Crystal	Symmetry	Case	Theory	Remark	Result	experimental value
rhombohedral germanium telluride	-	-	LDA	-	mean atomic volume 26.1 Å³ per atom	GeTe (Fm-3m): volume 27.16 Å³/atom (diffraction)
bcc molybdenum	-	uniaxially strained by +0.5% along [110]	spline MEAM (force field)	-	mean atomic volume 15.9 Å³ per atom	unstrained Mo (Im-3m): volume 15.57 Å³/atom (diffraction)
cubic SrGeBr6	Fm-3m	-	HISS	-	mean atomic volume 41.3 Å³ per atom	-
SrSe4	C2/c	-	r2SCAN	-	reciprocal of the direction-averaged inverse hole effective mass 0.891 mₑ	-
hexagonal SnGaTi4	P-6m2	(11-20)-plane biaxial strain: -4.5%	optB88-vdW	-	DOS within ~0.2 eV of EF 0.948 states/eV per atom; strain energy per atom 55.17 meV atom⁻¹; ⟨σ∥⟩ (tension positive) -12.93 GPa	-
triclinic Ta2BiInO8	P-1	(001)-plane biaxial strain: +1.6%	PBEsol	-	lowest optical phonon frequency at Γ (imaginary shown as negative) 51.63 cm⁻¹	-
hexagonal magnesium boron nitride (Mg3BN3)	P6_3/mmc	pressurized to 4 GPa	HSE06	-	calculated VBM–CBM gap 2.65 eV	-
monoclinic SbGaTe3	P2_1/m	-	LDA	without LO-TO splitting	highest phonon wavenumber at q = 0 (without LO–TO splitting) 213 cm⁻¹	-
rhombohedral ordered Ge0.5Si3.5C	R3m	-	PBEsol	-	elastic constant C33 271.9 GPa; elastic constant C44 53.67 GPa; isotropic Poisson ratio (VRH) 0.270; calculated Vickers hardness (empirical relation) 8.670 GPa; polycrystalline longitudinal sound velocity 7.783 km s⁻¹; vt (polycrystal) 4.370 km s⁻¹	-
triclinic Al2AsPSe6Te2	P1	-	PET-OMat-S (machine-learned potential)	-	mean atomic volume 30.0 Å³ per atom	-
orthorhombic In4LaCa	Imm2	-	HSE06	-	lowest optical phonon frequency at Γ (imaginary shown as negative) 32.60 cm⁻¹	-
NaTlS	P4/nmm	on the lattice of AgTlS	rev-vdW-DF2	-	lowest optical phonon frequency at Γ (imaginary shown as negative) 44.02 cm⁻¹	-